Simulation summary

Compound; Space group; Case; Method; Remark; Result; observed
Cu2GeTe3; Imm2, orthorhombic; uniaxial strain ∥ [001]: +1%; LDA; -; DOS near EF (about ±0.2 eV) 0.182 states/eV per atom; -
HfV2C2; C2/m, monoclinic; ordered, space group C2/m; PET-OMAD-S (machine-learned potential); -; "speed of sound (shear waves, polycrystal) 3.579 km/s; Debye temperature from elastic constants 523.6 K"; -
PtSbSe; P3m1; -; r2SCAN; -; lowest optical phonon frequency at Γ (imaginary shown as negative) 97.54 cm-1; -
1T-ZrTe2; -; -; r²SCAN+D3(BJ); -; "length of lattice vector a 3.983 Å; cell length c 6.706 Å; volumetric mass density 6.243 g cm⁻³; average nearest-neighbor distance ⟨dNN⟩ 2.902 Å; shortest Te nearest-neighbour distance 2.902 Å; maximum first-shell Te–neighbour separation r_max 2.902 Å"; a = 3.95 Å (CdI2 type), density = 6.38 g/cm³
Sc2In2P3F3; C2; -; r2SCAN; -; atomic volume 20 Å^3/atom; -
C3H5N9; P-1; -2% biaxial strain in the (001) plane; rVV10; -; atomic volume 9 Å^3/atom; unstrained C3H5N9 (P-1): volume = 9.92 Å³/atom (150 K, diffraction)
PtAuO2; P2/m; -3% uniaxial strain along [001]; SevenNet-0 (machine-learned potential); -; atomic volume 15 Å^3/atom; -
Pt2In3; P-3m1; -; HSE12s; -; atomic volume 20 Å^3/atom; -
Ag2ZnSnS3Te; Cm, monoclinic; ordered Cm structure with 67% unlike-atom pairs; LDA; doubtful: it includes the strain energy of another functional's geometry; formation energy per atom -0.3 eV per atom; -
Pb2Zn4SSe5; Cm, monoclinic; -; PBEsol; -; formation energy per atom -0.5 eV per atom; -
Hg2SSe; I41/amd, tetragonal; -; LDA; doubtful: it includes the strain energy of another functional's geometry; formation energy per atom -0.1 eV per atom; -
BiAsSe3; P21/m, monoclinic; -; r2SCAN; -; "length of lattice vector a 6.563 Å; lattice parameter b 3.952 Å; cell length c 10.80 Å; volumetric mass density 6.220 g cm⁻³; average nearest-neighbor distance ⟨dNN⟩ 2.641 Å; conventional unit cell angle β 97.11 °"; -
Ag2CoGeSe4; Pmn21; spins parallel; r2SCAN; -; atomic volume 24 Å^3/atom; -
In6Se5; C2/m; -; HSE06; -; formation energy per atom -0.4 eV per atom; -
Ag2CdGeTe4; I-42m, tetragonal; -; HSEsol; -; computed VBM–CBM gap 0.4 eV; -
MnCo7; Im-3m, cubic; -; HSE06; -; magnetization M 2.3 Bohr magnetons per atom; -
InScZnO4; R3m, rhombohedral; (0001) plane strained biaxially by +2%, remaining dimensions unchanged; revTPSS; -; hole conductivity effective mass (directional harmonic mean) 0.850 mₑ; -
Co7Al; Fm-3m, cubic; (001) plane strained biaxially by +1.6%, remaining dimensions unchanged; v2-sregTM; -; magnetization M 1.4 Bohr magnetons per atom; -
In4Al2Sb3As3; P-4m2, tetragonal; -; r2SCAN; -; Debye temperature from elastic constants 252.3 K; -
WAg2Ni2; C2/m; -; r2SCAN; -; mean Ag-site bond distance (CN = 12) 2.781 Å; -
Co2AgCuAl6; P3m1, trigonal; -; r²SCAN-L; -; atomic volume 15 Å^3/atom; -
PdCu4Ag; F-43m, cubic; -; MACE-MPA-0 (machine-learned potential); -; "polycrystalline longitudinal sound velocity 4.373 km/s; speed of sound (shear waves, polycrystal) 2.258 km/s; Debye temperature from elastic constants 315.8 K"; -
Pb4Bi2O; I4/mmm, tetragonal; -; SCAN; -; DOS near EF (about ±0.2 eV) 0.213 states/eV per atom; -
Ta3Ru; P4/mmm, tetragonal; +1.5% biaxial strain parallel to (001); HSE06; -; computed VBM–CBM gap 0.0 eV; -